Calculated properties

RPBE run on ZrNBr, sheet finished: orientationally averaged effective hole mass (harmonic average) = 1.845 m0
PBE+U run on LiMnRuO4 (Imma, #74) finished: mean atomic volume = 11.2 A^3/atom
GGA-PBE run on Y2NiCoO6 (P-6m2, #187) (remark: not the ground state) finished: net spin moment = 0.22 μB/atom
GGA-PBE run on Pd3Fe (Pm-3m), on the lattice of Ni3Fe finished: near-Fermi-level density of states (DOS, window half-width ≈ 0.2 eV) = 0.971 states/eV per atom, average v_F = 3.219 10⁵ m/s, electron spin polarization in an energy window around E_F = -47.24 %, polycrystalline shear modulus in the Voigt-Reuss-Hill approximation = 165.5 GPa, Young's modulus (Voigt–Reuss–Hill average) = 453.9 GPa, C11 = 699.0 GPa
r²SCAN run on NiAs-type titanium monoarsenide (remark: without LO-TO splitting) finished: maximum zone-center phonon frequency (no LO-TO splitting) = 270 1/cm
revPBE run on trigonal lithium metaniobate finished: mean atomic volume = 11.2 A^3/atom; vs experimental value: volume 10.55 Å³/atom (diffraction)
SevenNet-l3i5 (machine-learned potential) run on ordered Sn0.5Ge0.5S1.5Se0.5 (P1, #1), under biaxial strain of +3% in the (001) plane, other dimensions fixed finished: total energy per atom referenced to zero strain = 3.838 meV per atom, average in-plane stress (tensile positive) = 0.663 GPa
GGA-PBEsol run on HgBe2SeTe2 (Imm2, #44) finished: calculated minimum direct band gap = 0.944 eV
GGA-PBEsol run on HfWTaC3 (P3m1, #156) finished: E_f = -0.55 eV/atom
PBE+D3(BJ) run on zinc-blende GaP (F-43m), on the lattice of AlP finished: calculated minimum direct band gap = 1.930 eV; vs experimental value: unstrained GaP (F-43m): smallest direct gap 2.78 eV (298 K, at zone centre)
PET-OMat-S (machine-learned potential) run on Zr4AlN3 (P63/mmc, #194) (remark: without LO-TO splitting) finished: maximum zone-center phonon frequency (no LO-TO splitting) = 512 1/cm
PET-MAD-S 1.6 (machine-learned potential) run on Pb2ZnS2Se (Cm, #8) finished: min. optical phonon freq. at Γ (imag. as negative) = 38.27 1/cm
AM05 run on copper aluminium disulphide (Pmn21, #31) (remark: doubtful: it includes the strain energy of another functional's geometry) finished: E_f = -0.65 eV/atom
GGA-PBE run on Fe2CoPt (Cmcm, #63) (remark: doubtful: it includes the strain energy of another functional's geometry) finished: E_f = -0.06 eV/atom
GGA-PBEsol run on Na2La2Ti3O10 (I4/mmm), +4.5% biaxial strain in the (001) plane finished: lattice constant a = 4.001 angstrom, c = 27.46 angstrom, mass density = 4.739 g/cm^3, nearest-neighbor distance averaged over all atoms = 2.017 angstrom, shortest O–neighbor distance in the first coordination shell = 1.732 angstrom, maximum distance from O to its first-shell neighbors = 2.033 angstrom; vs experimental value: unstrained Na2La2Ti3O10 (I4/mmm): a = 3.836, c = 28.538 Å (powder XRD)
GGA-PBEsol run on L10 NiFe (P4/mmm), +1.6% uniaxial strain along [001], other dimensions held (remark: without LO-TO splitting) finished: maximum zone-center phonon frequency (no LO-TO splitting) = 286 1/cm
GGA-PBEsol run on ordered In0.25Ga0.25Al0.5Sb (P3m1, #156), (0001) plane strained biaxially by -1% finished: min. optical phonon freq. at Γ (imag. as negative) = 18.42 1/cm
PET-OMat-S (machine-learned potential) run on Co4NiSi10 (I4/mmm, #139), (110) plane strained biaxially by -1% finished: total energy per atom referenced to zero strain = 1.847 meV per atom, average in-plane stress (tensile positive) = -2.231 GPa
PBE+U run on Gd2Zr3Ir3 (P63/mcm) finished: highest spin magnetic moment among all atomic sites = 6.960 μB
PET-MAD-S 1.6 (machine-learned potential) run on TiSnSe4 (Imma, #74) finished: mean atomic volume = 24.9 A^3/atom
PET-OMat-S (machine-learned potential) run on ordered PbTe0.5S0.5 (R-3m, #166) (remark: without LO-TO splitting) finished: maximum zone-center phonon frequency (no LO-TO splitting) = 153 1/cm
GGA-PBEsol run on SiSeH2 (P4/mmm, #123) finished: E_f = 0.19 eV/atom
PBE+U run on ErGdNiSb2 (P63mc, #186) finished: lattice constant a = 4.426 angstrom, c = 14.35 angstrom
LDA (VWN)+SOC run on potassium lutetium sulfide (R-3m, #166) finished: calculated minimum direct band gap = 2.813 eV